Task: estimate the PBE0-1/3 result for bismuth telluride (Bi₂Te₅) in Fdd2, orthorhombic.
Answer: calculated smallest valence-to-conduction band gap at the same k-point 1.900 eV

Task: estimate the r2SCAN result for Sc5CuS8 in F-43m.
Answer: calculated smallest valence-to-conduction band gap at the same k-point 1.234 eV

Task: estimate the r2SCAN result for cubic Cs₂NaAlF₆ in Fm-3m, cubic ((001)-plane biaxial strain: -2%).
Answer: calculated smallest valence-to-conduction band gap at the same k-point 8.061 eV

Task: estimate the HSE06 result for MgSiO3 post-perovskite in Cmcm.
Answer: calculated smallest valence-to-conduction band gap at the same k-point 7.019 eV
As measured, MgSiO3 (enstatite, Pbca) has a band gap of 8.8 eV (300 K, normal-incidence specular reflectance).

Task: estimate the HSE06 result for strontium tin telluride (Sr₄SnTe₅) in I4/mmm, tetragonal (+1.5% axial strain in the [001] direction).
Answer: calculated smallest valence-to-conduction band gap at the same k-point 1.201 eV

Q: What does HSE06 give for Ga₃BP₃Sb in Amm2, orthorhombic?
A: The calculated smallest valence-to-conduction band gap at the same k-point is 1.569 eV.

Task: estimate the B3PW91 result for BaVPO₆ in P312, trigonal.
Answer: calculated smallest valence-to-conduction band gap at the same k-point 3.219 eV

Q: What does evGW0@PBEsol give for SrS in R3m?
A: The calculated smallest valence-to-conduction band gap at the same k-point is 4.453 eV.
In experiments on SrS (NaCl structure, Fm-3m), the smallest direct gap is 4.83 eV (2 K, at X).

Task: estimate the evGW0@r²SCAN result for Ag₂In₂SeS₃ in C2, monoclinic ((001)-plane biaxial strain: +1%).
Answer: calculated smallest valence-to-conduction band gap at the same k-point 1.164 eV

Q: What does HSE06 give for LaCuOTe (lanthanum copper oxytelluride) in P4/nmm, tetragonal?
A: The calculated smallest valence-to-conduction band gap at the same k-point is 2.310 eV.
When LaCuOTe (P4/nmm) is measured, the band gap is 2.4 eV (powder, optical measurement).

Task: estimate the HSE06+D3(BJ) result for Hf₂SnS₃Se₃ in P3m1, trigonal ((0001)-plane biaxial strain: -3%).
Answer: calculated smallest valence-to-conduction band gap at the same k-point 1.697 eV, strain energy 23.05 meV atom⁻¹ and direction-averaged in-plane stress σip (positive for tension) -5.626 GPa

Task: estimate the SCAN0 result for NaInGeO₄ in I-4, tetragonal.
Answer: calculated smallest valence-to-conduction band gap at the same k-point 5.228 eV